Computed values

DFT-PBEsol predicts that stannite-type Cu$_{2}$CdSnS$_{4}$ has a V/N of 20.8 Å3/atom.
MACE-MPA-0 (machine-learned potential) gives SrCd2Si2 [P-3m1] a V/N of 26.4 Å3/atom.
DFT-PBE predicts that WMoAl10 [P312] (at 8 GPa) has a V/N of 14.5 Å3/atom.
DFT-PBE gives Heusler ScAg$_{2}$In a V/N of 19.7 Å3/atom. In the lab, it shows a volume of 18.97 Å³/atom (diffraction).
AM05 gives GeSb2Se2Te2 [I-4m2] a V/N of 28.7 Å3/atom.
PET-OMat-S (machine-learned potential) predicts that VNbO$_{4}$ [Cmmm] has a V/N of 11.6 Å3/atom.
DFT-PBE predicts that In$_{2}$GaAlO$_{6}$ [R3] has a V/N of 11.0 Å3/atom.
DFT-PBEsol predicts that β-Ga$_{2}$O$_{3}$ (uniaxial strain ∥ [010]: +3%) has a V/N of 10.9 Å3/atom. In the lab, unstrained Ga2O3 (C2/m) shows a volume of 10.44 Å³/atom (273 K, diffraction).